Calculated properties

C49 ZrSi2, external pressure of 3 GPa
functional: r²SCAN
remark: without LO-TO splitting
top optical phonon: 465 cm⁻¹

Sr2ZnCdO2Te2 (Cm)
functional: GGA-PBEsol
remark: without LO-TO splitting
top optical phonon: 484 cm⁻¹

pyrite-type RuO2
functional: GGA-PBEsol
remark: without LO-TO splitting
top optical phonon: 625 cm⁻¹
experimental value: RuO2 (rutile, P42/mnm): highest zone-centre phonon 716 cm⁻¹ (single crystal, B2g, highest of Raman-active modes only, Raman scattering)

In4GaAs5 (Imm2)
functional: PET-OMAD-S (machine-learned potential)
remark: without LO-TO splitting
top optical phonon: 238 cm⁻¹
experimental value: In0.8Ga0.2As (alloy, F-43m): highest zone-centre phonon 250 cm⁻¹ (far-infrared reflectivity)

LaHgO6I (P312)
functional: GGA-PBEsol
remark: without LO-TO splitting
top optical phonon: 687 cm⁻¹

Tl2ZrF6 (P-3m1), under biaxial strain of +3% in the (0001) plane, other dimensions fixed
functional: GGA-PBEsol
remark: without LO-TO splitting
top optical phonon: 558 cm⁻¹

Ga2Al3O8 (C2/m)
functional: GGA-PBEsol
remark: without LO-TO splitting
top optical phonon: 758 cm⁻¹

ordered Sr0.8Ba0.2S (I4/mmm)
functional: PET-OMAD-S (machine-learned potential)
remark: without LO-TO splitting
top optical phonon: 263 cm⁻¹

cubic double perovskite Sr2AlTaO6, +2.4% uniaxial deformation along [001], cell otherwise fixed
functional: BEEF-vdW
remark: without LO-TO splitting
top optical phonon: 804 cm⁻¹

Zr3Te2Se (R32)
functional: HSE
remark: without LO-TO splitting
top optical phonon: 240 cm⁻¹

TiPd4 (I4/m), lattice fixed to that of CrPd4
functional: MACE-MPA-0 (machine-learned potential)
remark: without LO-TO splitting
top optical phonon: 195 cm⁻¹

ordered Sb2Se0.5Te2.5 (C2/m)
functional: GGA-PBEsol
remark: without LO-TO splitting
top optical phonon: 164 cm⁻¹

Rb2PoCl6 (I4/m)
functional: LDA
remark: without LO-TO splitting
top optical phonon: 286 cm⁻¹

ordered Sn0.2Si0.8 (I-4m2), lattice fixed to that of GeSi4
functional: GGA-PBEsol
remark: without LO-TO splitting
top optical phonon: 526 cm⁻¹

fergusonite YTaO4 (C2/c), external pressure of 3 GPa
functional: HSE
remark: without LO-TO splitting
top optical phonon: 839 cm⁻¹
experimental value: YTaO4 (C2/c) at ambient pressure: highest zone-centre phonon 825 cm⁻¹ (powder, Raman at room temperature)

In2AlGaAs2Sb2 (Pm), (001) plane strained biaxially by +1.5%
functional: PET-OMAD-S (machine-learned potential)
remark: without LO-TO splitting
top optical phonon: 317 cm⁻¹